Simulation summary

| compound | space group | system | functional | remark | result | measured |
|---|---|---|---|---|---|---|
| trigonal InGa2N2As(11-20) | #156 | 7.1 Å film | HSE06 | - | electron affinity 4.19 eV | - |
| monoclinic CaMg11Pd | #12 | - | r2SCAN | - | DOS within ~0.4 eV of EF 0.454 states/eV per atom | - |
| Co4Ga3Ge | P4/mmm | Fe substituting for Co (8-fold site), 1 in 16 | r2SCAN | - | DOS within ~0.4 eV of EF 0.478 states/eV per atom; total spin moment per cell 10.63 μB; largest atomic spin magnetic moment 1.980 μB | - |
| RuCo4Cu9 | P-6m2 | - | PBEsol+DMFT | doubtful: differences from other cells or methods may come from unequal k-meshes, smearings or other settings | largest long-lived d-shell local moment in the paramagnetic state 0.961 μB; highest instantaneous on-site magnetic moment of the d electrons 1.620 μB | - |
| tetragonal Mg4AuCu | #97 | neutral Au monovacancy (V_Au), 48-atom cell | PBEsol | - | DOS within ~0.4 eV of EF 0.374 states/eV per atom | - |
| Fe2Al | I41/amd | (110) surface, 6.3 Å film | HSE06 | - | DOS within ~0.2 eV of EF 0.343 states/eV per atom; spin polarization around the Fermi energy 3.46 %; largest atomic spin magnetic moment 3.160 μB | - |
| trigonal Ag2Cu | #156 | Pt substitutional on Ag (Pt_Ag) (site 6 of 6), 1 in 24 | r2SCAN+D3(BJ)-ATM+SOC | - | DOS within ~0.4 eV of EF 0.265 states/eV per atom | - |
| orthorhombic Ta3B4 | #71 | O substitutional on B (O_B) (9-fold site), 1 in 20 | BEEF-vdW | - | DOS within ~0.4 eV of EF 0.269 states/eV per atom | - |
| tetragonal MgAl2GeN4(100) | #121 | 9.0 Å film | r2SCAN | - | surface energy σ 3.83 J/m² | - |
| TiRhP | P-62m | (10-10) surface, 10.8 Å film | HSE06 | doubtful: it includes the strain energy of another functional's geometry | surface energy σ 2.49 J/m² | - |
| orthorhombic CaMnOS(100) | #36 | 5.6 Å film | HISS | not the ground state | electron affinity 2.19 eV | - |
| rhombohedral lead metastannate (PbSnO3) | #148 | (11-20)-oriented surface, 5.5 Å film | HSE06 | - | electron affinity 2.84 eV | - |
| monoclinic Ti5CuSb2 | #15 | neutral Ti monovacancy (V_Ti) (15-fold site), 32-atom cell, from the pure elements | SOGGA | doubtful: it includes the strain energy of another functional's geometry | ΔEf 2.44 eV | - |
| monoclinic Zr2Sn3S5Se5 | #8 | 2D sheet, 1 layer | rVV10 | - | cleavage energy Ecl 0.35 J/m² | - |
| orthorhombic Fe2HfSi2(010) | #57 | 13.9 Å film | r2SCAN | doubtful | work function φ 4.27 eV | - |
| Ta2Se | P4/nmm | Ga substituting for Ta (14-fold site), 1 in 16 | r2SCAN+D3(BJ) | - | DOS within ~0.4 eV of EF 0.526 states/eV per atom | - |
| cubic CaMgGa2 | #225 | Zn substitutional on Mg (Zn_Mg), 1 in 8 | r2SCAN | - | ΔE_sub 0.60 eV | - |
| InBiO2 | - | (10-10) film, about 9 Å thick (on the ordered crystal's own axes) | rev-vdW-DF2 | doubtful | work function φ 4.46 eV | - |
| Au2Cu | I4/mmm | (001) surface, 22.9 Å film | HSE06 | doubtful | DOS within ~0.2 eV of EF 0.249 states/eV per atom | - |
| tetragonal Cu4Pd2Co8NiPt | #139 | - | EAM (force field) | doubtful: it relaxed to a cell whose proportions differ from the given one's by over 8% | compression modulus 163 GPa | - |
| Sc6NiZn5 | Cmmm | (010) surface, 13.9 Å film | r2SCAN+rVV10 | - | surface energy σ 1.60 J/m² | - |
| BaSr2Ca4 | P3m1 | (11-20) surface, 8.0 Å film | PET-MAD-S 1.6 (machine-learned potential) | - | surface energy σ 0.46 J/m² | - |
| CuAl2-type iron hemiboride | - | - | PBEsol | - | DOS within ~0.2 eV of EF 0.826 states/eV per atom; spin polarization around the Fermi energy -11.97 %; largest atomic spin magnetic moment 1.751 μB | ordered moment 1.9 μB (tetragonal CuAl2-type, for Fe) |
| monoclinic PdNb2S6 | #12 | W substitutional on Nb (W_Nb), 1 in 6 | PET-OMAD-S (machine-learned potential) | doubtful: it includes the strain energy of another functional's geometry | ΔE_sub 1.27 eV | - |